First-principles data

As measured, SiO2 (C2221) has a volume of 15.08 Å³/atom (diffraction). When orthorhombic tridymite (SiO2) (space group C2221) is calculated with PBE+D3(BJ), the volume per atom is 13.3 A^3/atom.
We ran GFN1-xTB (tight binding) on ordered AlP0.5As0.5 (space group P3m1, no. 156) (+2.4% biaxial strain in the (0001) plane) and found that its volume per atom is 22.2 A^3/atom.
We ran PBEsol on Ni3Sn2Sb2 (space group Cm, no. 8) (-2.4% biaxial strain in the (001) plane) and found that its volume per atom is 17.4 A^3/atom.
When ordered CdSe0.5Te0.5 (space group P3m1, no. 156) (+1.5% biaxial strain in the (0001) plane) is calculated with SevenNet-l3i5 (machine-learned potential), the volume per atom is 33.8 A^3/atom.
When Ta3W3N4 (space group P4mm, no. 99) (+2.25% uniaxial strain along [001]) is calculated with PET-OMat-S (machine-learned potential), the volume per atom is 12.0 A^3/atom.
When ordered Mg0.5Zn0.5O (space group P3m1, no. 156) is calculated with MACE-MPA-0 (machine-learned potential), the volume per atom is 12.3 A^3/atom.
When Y2Si2O7 (P21/m) is measured, the volume is 12.79 Å³/atom (diffraction). When Y2Si2O7 (space group P21/m) is calculated with PBEsol, the volume per atom is 12.7 A^3/atom.
When Si3P4 (space group P63/m, no. 176) (at 3 GPa) is calculated with PBE, the volume per atom is 21.1 A^3/atom.
Measurements on unstrained Fe2PO5 (I41/amd) find a volume of 11.13 Å³/atom (17 K, diffraction). We ran PBEsol on β-Fe2PO5 (+1% uniaxial strain along [110]) and found that its volume per atom is 11.1 A^3/atom.
We ran PBE on PbSnS2 (space group R-3m) and found that its volume per atom is 26.0 A^3/atom.
We ran LAK on NiPd (space group P-3m1, no. 164) and found that its volume per atom is 14.0 A^3/atom.
When Ge2Si (space group P3m1, no. 156) (+0.75% uniaxial strain along [11-20]) is calculated with PBEsol, the volume per atom is 22.0 A^3/atom.